Calculations on orthorhombic PtNi2 in No. 42 with r2SCAN meta-GGA yield a volume of 12.4 Å³ per atom.
Calculations on orthorhombic Sn5Zn2Ca5 in No. 71 with r2SCAN meta-GGA yield a volume of 26.7 Å³ per atom.
With r2SCAN meta-GGA, we obtain for orthorhombic AlRu6Sc5 in No. 71 a volume of 15.8 Å³ per atom.
Calculations on monoclinic Ga2Sr4O7 in No. 14 with r2SCAN meta-GGA yield a volume of 15.4 Å³ per atom.
With r2SCAN meta-GGA, we obtain for filled skutterudite InCo4Sb12 a volume of 22.4 Å³ per atom.
Calculations on triclinic C10H13BrO4S in No. 2 with r²SCAN+rVV10 yield a volume of 9.6 Å³ per atom.
Calculations on rhombohedral Al6AgPdBa2 in No. 166 with r2SCAN meta-GGA yield a volume of 23.6 Å³ per atom.
Calculations on La5Ge2Te2 in Cmce with r²SCAN+rVV10 yield a volume of 30.9 Å³ per atom.
With r2SCAN meta-GGA, we obtain for hexagonal GaMg2 in No. 189 a volume of 19.7 Å³ per atom. In experiments on GaMg2 (P-62c), the volume is 20.15 Å³/atom (diffraction).
Calculations on monoclinic Cu2Mg2Y in No. 11 with r2SCAN meta-GGA yield a volume of 19.7 Å³ per atom.
Calculations on monoclinic Fe3La2SrO9 in No. 14 with r²SCAN+U yield a volume of 11.9 Å³ per atom.
With r2SCAN meta-GGA, we obtain for monoclinic IrNb in No. 11 a volume of 16.1 Å³ per atom. When IrNb (P4/mmm) is measured, the volume is 15.66 Å³/atom (diffraction).